Simulation summary

## SnZnTe<sub>2</sub>, sheet
GLLB-SC results
electron band mass: 0.34 m_0

## ordered Hf<sub>0.25</sub>Zr<sub>0.25</sub>Ti<sub>0.5</sub>Si<sub>2</sub> (No. 8), 4 GPa
DFT (LDA) results
calculated VBM–CBM gap: 0.0 eV

## HfSn<sub>3</sub>Se<sub>8</sub> (No. 121)
DFT-PBEsol results
mean atomic volume: 25 Å³/atom

## Ba<sub>2</sub>TiNbO<sub>6</sub> (No. 123)
DFT-PBEsol results
mean atomic volume: 13 Å³/atom

## Sr<sub>2</sub>RuNbO<sub>6</sub> (No. 123)
DFT-r2SCAN results
net magnetic moment μ: 0.1 Bohr magnetons per atom

## KTl<sub>2</sub>CrO<sub>3</sub> (No. 62)
PBE+U results
net magnetic moment μ: 0.4 Bohr magnetons per atom

## rock salt EuTe
DFT-r2SCAN results
Fermi velocity averaged over the Fermi surface: 1.454 10⁵ m/s
max. atomic spin moment m<sub>s</sub>: 6.569 μB
observed: ordered moment = 6.94 μB (NaCl type, for Eu, extrapolated to 0 K)

## GaAl3O6 (R3)
DFT-r2SCAN results
mean atomic volume: 9 Å³/atom

## K<sub>2</sub>IrMoO<sub>6</sub> (No. 123)
DFT-HSE06 results
net magnetic moment μ: 0.1 Bohr magnetons per atom

## ordered Sc<sub>0.5</sub>In<sub>0.5</sub>N (No. 166), 2 GPa
DFT-r2SCAN results
mean atomic volume: 12 Å³/atom

## ordered W<sub>0.75</sub>Mo<sub>0.25</sub>O<sub>3</sub> (No. 65)
DFT-PBEsol results
remark: doubtful: it includes the strain energy of another functional's geometry
formation energy: -2.1 eV atom⁻¹

## As<sub>2</sub>Se<sub>3</sub> (No. 12), ε<sub>biax</sub> = -1% in the (100) plane
PBE+D3(BJ) results
mean atomic volume: 23 Å³/atom
observed: unstrained As2Se3 (C2/m): volume = 23.13 Å³/atom (diffraction)

## ErHfC<sub>4</sub> (No. 47), ε<sub>biax</sub> = +0.5% in the (010) plane
PET-OMat-S (machine-learned potential) results
strain energy: 0.736 meV/atom
mean in-plane normal stress in the tension-positive convention: 2.264 GPa

## MoWSe4 (P-3m1), -1.2% uniaxial strain along [11-20]
GFN1-xTB (tight binding) results
mean atomic volume: 19 Å³/atom

## YCd<sub>4</sub>SbO<sub>4</sub> (No. 123)
PET-OMat-S (machine-learned potential) results
mean atomic volume: 19 Å³/atom

## Ca<sub>3</sub>In<sub>2</sub>N<sub>4</sub> (No. 15)
DFT-PBE results
harmonic average of the effective mass of holes over crystal directions: 0.396 m_0

## Nb<sub>2</sub>VN<sub>3</sub> (No. 187), ε<sub>biax</sub> = +1.2% in the (0001) plane
DFT (LDA) results
electronic density of states near the Fermi level (within about 0.4 eV): 0.233 states/eV per atom

## ordered In<sub>0.5</sub>Al<sub>0.5</sub>N (No. 166)
HSE06@PBE results
calculated VBM–CBM gap: 2.7 eV
observed: In0.5Al0.5N (alloy, wurtzite, P63mc): optical gap = 2.56 eV (film, sputtered on sapphire, degenerate n-type 10^20-10^21 cm-3, Burstein-Moss shifted)

## HfNb<sub>3</sub>Ge<sub>4</sub> (No. 59), in the HfNb<sub>3</sub>Si<sub>4</sub> lattice
DFT-PBEsol results
mean nearest-neighbor separation: 2.593 Å
average Ge-site bond length (12 nearest neighbors): 2.861 Å

## Ca<sub>7</sub>CoPt<sub>2</sub>O<sub>12</sub> (No. 5)
PBE+U results
formation energy: -2.5 eV atom⁻¹

## O'3-NaNiO2 (C2/m)
PBE+U results
max. atomic spin moment m<sub>s</sub>: 1.247 μB
observed: ordered moment = 1 μB (monoclinic Jahn-Teller distorted layered structure, powder, for Ni, neutron diffraction)

## TiSiO<sub>4</sub> (No. 65)
DFT-PBEsol results
harmonic average of the effective mass of holes over crystal directions: 1.788 m_0

## Hf2Zr3O10 (R-3m), +2% biaxial strain in the (0001) plane
DFT-PBEsol results
mean atomic volume: 11 Å³/atom

## FeClBr, sheet
DFT-PBEsol results
remark: doubtful
work function: 5.1 eV

## ScAl<sub>2</sub>B<sub>3</sub>N<sub>6</sub> (No. 187)
r2SCAN+D3(BJ) results
mass density: 2.363 g/cm3
mean nearest-neighbor separation: 1.705 Å
lattice parameter a: 2.951 Å
lattice parameter c: 20.08 Å
average Sc-site bond length (3 nearest neighbors): 1.703 Å

## Ru2RhCo (Pmm2), +1% biaxial strain in the (001) plane
PET-OMat-S (machine-learned potential) results
mean atomic volume: 13 Å³/atom

## orthorhombic Ba2SiO4 (Pnma), +1.5% biaxial strain in the (010) plane
DFT-PBEsol results
electron band mass: 0.54 m_0

## ordered Sn<sub>0.25</sub>Si<sub>0.75</sub> (No. 160), +1.5% uniaxial deformation along [0001]
SCAN results
mean atomic volume: 24 Å³/atom

## ordered Sn<sub>0.5</sub>GeSi<sub>1.5</sub>N<sub>4</sub> (No. 5)
DFT-PBEsol results
remark: doubtful
harmonic average of the effective mass of holes over crystal directions: 1.335 m_0

## ordered In<sub>0.5</sub>Al<sub>0.5</sub>Sb (No. 156), ε<sub>biax</sub> = +0.5% in the (0001) plane
PET-OMAD-S+D3(BJ) (machine-learned potential) results
remark: without LO-TO splitting
highest Γ-point phonon frequency: 307 cm-1

## Pt2Si (I4/mmm)
DFT (LDA) results
mean atomic volume: 15 Å³/atom
observed: volume = 15.49 Å³/atom (diffraction)

## rock salt CeSb, +2% biaxial strain parallel to (001), zero out-of-plane strain
DFT (LDA) results
remark: doubtful
electronic density of states near the Fermi level (within about 0.2 eV): 3.956 states/eV per atom
spin polarization around the Fermi energy: 95.86 %